Task: estimate the PBEsol result for Pd12NiSn3 (P4/mmm).
Answer: volume 15 Å³/atom

Q: What does PBEsol give for fct FePt (at 2 GPa)?
A: The net magnetization is 1.6 μB per atom.
In the lab, FePt (P4/mmm) at ambient pressure shows a net moment of 1.7 μB/atom.

Q: What does PET-OMat-S (machine-learned potential) give for Ru8Co (I4/mmm)?
A: The volume is 14 Å³/atom.

Task: estimate the rVV10+SOC result for O (P4_12_12).
Answer: largest on-site spin moment 0.810 Bohr magnetons, highest atom-resolved orbital moment mL in absolute value 0.001 Bohr magnetons and total energy with respect to the C2/m structure 4.93 meV atom⁻¹

Q: What does HSE06 give for InB3N3P (Amm2) (at 4 GPa)?
A: The density of states N(E) averaged over approximately EF ± 0.2 eV is 0.235 states/eV per atom.

Q: What does PET-MAD-S 1.6 (machine-learned potential) give for CuNiAl12 (R-3) (-0.5% uniaxial strain along [11-20])?
A: The volume is 15 Å³/atom.

Task: estimate the PET-OMAD-S (machine-learned potential) result for In8N3As4Bi (P3m1).
Answer: lowest zone-center optical phonon frequency (negative if imaginary) 11.44 cm-1

Q: What does MS-PBEl give for Pt2Cu4Al9 (P-3m1)?
A: The density of states N(E) averaged over approximately EF ± 0.4 eV is 0.240 states/eV per atom.

Task: estimate the PBEsol result for Rh4Cu3Ag2 (Imm2).
Answer: E_form 0.2 eV/atom

Q: What does PBEsol give for Ca2Nb2SnGe (Cmcm) (+1% uniaxial strain along [010])?
A: The volume is 23 Å³/atom.

Q: What does AM05 give for Hf3FeRh2 (P4/mmm) (+1.2% biaxial strain in the (001) plane)?
A: The density of states N(E) averaged over approximately EF ± 0.2 eV is 0.768 states/eV per atom, the degree of spin polarisation around EF is 19.62 % and the largest on-site spin moment is 0.936 Bohr magnetons.

Task: estimate the SevenNet-0+D3(BJ) (machine-learned potential) result for C2H12F6N6Ti (C2/m) (+1.2% biaxial strain in the (001) plane).
Answer: volume 10 Å³/atom

Task: estimate the rev-vdW-DF2 result for Ta2WVTe8 (P3m1).
Answer: E_form -0.2 eV/atom

Task: estimate the LDA result for LiBa2O6Br (Fm-3m) (remark: without LO-TO splitting).
Answer: highest optical phonon frequency at Γ 598 cm-1

Q: What does OFR2 give for Ta4WC4 (I4/m)?
A: The density of states N(E) averaged over approximately EF ± 0.2 eV is 0.252 states/eV per atom.

Q: What does PBEsol give for AuCu3-type UAl3 (+2.25% uniaxial strain along [001], other dimensions held) (remark: not the ground state)?
A: The density of states N(E) averaged over approximately EF ± 0.2 eV is 1.458 states/eV per atom, the degree of spin polarisation around EF is 51.66 %, the largest on-site spin moment is 1.792 Bohr magnetons, the ΔE vs. the undeformed cell is 5.078 meV atom⁻¹ and the uniaxial tensile stress (negative in compression) is 3.696 GPa.